Computed values

Crystal	Space group	Case	measured	Method	Remark	Work function φ [eV]
rhombohedral Ni3S2	-	(0001) facet, 11.7-Å-thick slab	-	r2SCAN+rVV10	-	5.39
LaMnSi2	Cmcm, No. 63	(001) facet, 10.0-Å-thick slab	-	r2SCAN+rVV10	doubtful	3.71
CuZr2	-	film with its surfaces parallel to the (001) planes, around 11 angstroms thick, outermost zirconium swapped out for hafnium	-	DFT-PBEsol	-	4.10
fluorite-type CoSi2	-	(111) facet, 6.2-Å-thick slab	CoSi2 (Fm-3m): work function = 4.4 eV (approximate mid-value of reported values)	rVV10	-	5.23
TiVN2	P4/mmm, No. 123	(110) facet, 6.2-Å-thick slab	-	DFT-PBEsol	-	3.40
Y2AlSi2	Immm, No. 71	(100) facet, 8.1-Å-thick slab	-	DFT-PBEsol	-	3.69
4Ha-NbSe2	-	atomically thin sheet, 1-layer slab	NbSe2 (P63/mmc): work function = 5.9 eV	PBE+D3(BJ)	-	5.50
PbSiGe2	R3m, No. 160	(11-20) facet, 6.3-Å-thick slab	-	PBEsol+D3(BJ)	-	4.69
PdNiGeSi	Pmc21	(010) surface, 11.8 Å film	-	DFT (LDA)	-	4.63
Zr2Ti2NbN5	C2/m, No. 12	(100) facet, 13.4-Å-thick slab	-	DFT-r2SCAN	-	3.71
hcp Ni	P6_3/mmc, No. 194	(0001) facet, 8.0-Å-thick slab	Ni (Fm-3m): work function = 5.35 eV	vdW-DF-C09	-	5.07
WP2	C2/m, No. 12	(100) facet, 14.8-Å-thick slab	-	PBE+rVV10L	-	4.66